DFT results

DFT-r2SCAN predicts that ZrGeO4 in P21/m (at 6 GPa) has an average volume per atom of 11 Å3/atom. Measurements on ZrGeO4 (I41/a) at ambient pressure find a volume of 10.41 Å³/atom (diffraction).
MACE-MPA-0+D3(BJ) (machine-learned potential) gives Pb₂HfTiO₆ in P4mm, tetragonal (-1% uniaxial strain along [001]) an average volume per atom of 14 Å3/atom.
PET-OMAD-S (machine-learned potential) predicts that WMoO₆ in P4/mmm, tetragonal has an average volume per atom of 14 Å3/atom.
Tersoff (force field) predicts that wurtzite SiGe in P6₃mc, hexagonal (+2% uniaxial strain along [1-100], other dimensions held) has a lowest zone-centre optic mode frequency (negative when imaginary) of 123.6 cm⁻¹.
PBE+U predicts that PbVAlO₄ in Cmce, orthorhombic has a calculated Eg sampled on the k-grid (possibly larger than the full-zone gap, set to 0 when less than 0.1 eV) of 1.79 eV.
MACE-MPA-0 (machine-learned potential) predicts that Ga₂AlN₂As in P3m1, trigonal (+2.4% uniaxial strain along [11-20]) has an average volume per atom of 15 Å3/atom.
optB88-vdW gives a 2D sheet of Pt₃Ge₅S₃Se₅ a N(E) within ~0.2 eV of EF of 0.377 states/eV per atom.
DFT-r2SCAN predicts that Ta₅NbN₆ in Pmm2, orthorhombic has a N(E) within ~0.4 eV of EF of 0.049 states/eV per atom.
PET-OMAD-S (machine-learned potential) predicts that B1 lanthanum monoarsenide (-0.5% uniaxial strain along [111]) has an E_strained − E_unstrained of 0.074 meV per atom and a σ_uniaxial (tensile > 0) of -0.109 GPa.
MACE-MPA-0 (machine-learned potential) predicts that Sr₂FeNiO₆ in P4/mmm, tetragonal has a Hill-averaged shear modulus GH of 70.20 GPa, an E_Hill of 178.2 GPa, an elastic stiffness constant C11 of 215.9 GPa, an elastic stiffness constant C12 of 82.94 GPa, an elastic stiffness constant C13 of 91.41 GPa and an elastic stiffness constant C33 of 194.9 GPa.
DFT (LDA) predicts that MgZnTe₂ in P3m1, trigonal has an average volume per atom of 30 Å3/atom.
SevenNet-l3i5+D3(BJ) (machine-learned potential) predicts that Hf₂Zr₃O₁₀ in R3̄m, rhombohedral has an E_f of -3.4 eV atom⁻¹.
EAM (force field) gives Ni2Al5 in I4/mmm (+2.4% uniaxial strain along [110], other dimensions held) an E_strained − E_unstrained of 4.515 meV per atom and a σ_uniaxial (tensile > 0) of 4.356 GPa.
DFT-PBE predicts that Ta₂ZnSn in Pmmm, orthorhombic (remark: without LO-TO splitting) has a highest phonon wavenumber at q = 0 (without LO–TO splitting) of 192 cm⁻¹.
DFT-PBE predicts that alpha-V2O5 in Pmmn has a calculated bandgap energy of 1.9 eV. Experiment gives it a band gap of 2.23 eV.
DFT-PBE predicts that GeHf₂O₆ in C2, monoclinic (+2.4% biaxial strain in the (100) plane) (remark: doubtful) has a harmonic average of the effective mass of holes over crystal directions of 2.774 m0.
PET-OMAD-S (machine-learned potential) predicts that La₂CdGe in Amm2, orthorhombic (remark: without LO-TO splitting) has a highest phonon wavenumber at q = 0 (without LO–TO splitting) of 146 cm⁻¹.
DFT-PBEsol gives YCuOTe in P3m1, trigonal an E_f of -1.6 eV atom⁻¹.
rigid-ion Morse (force field) gives delafossite copper(I) aluminate in R3̄m, rhombohedral (+2.4% biaxial strain in the (0001) plane, other dimensions held) an E_strained − E_unstrained of 13.17 meV per atom and a mean biaxial stress (tension positive) of 8.465 GPa.
DFT-PBE gives tantalum monophosphide in P6₃/mmc, hexagonal a N(E) within ~0.2 eV of EF of 0.360 states/eV per atom and a mean Fermi speed of 3.674 10⁵ m/s.
rSCAN gives C15 HfNi₂ a calculated bandgap energy of 0.0 eV.
PET-MAD-S 1.6 (machine-learned potential) predicts that TaVS₅ in I4mm, tetragonal has a lowest zone-centre optic mode frequency (negative when imaginary) of -89.77 cm⁻¹.
mBJ gives CdHg3Se4 in P-43m (-1% biaxial strain in the (001) plane) a calculated bandgap energy of 0.5 eV.
HSE06@PBE predicts that MgCdS2 in R3m (-1% biaxial strain in the (0001) plane) has a calculated Eg (direct) of 2.899 eV.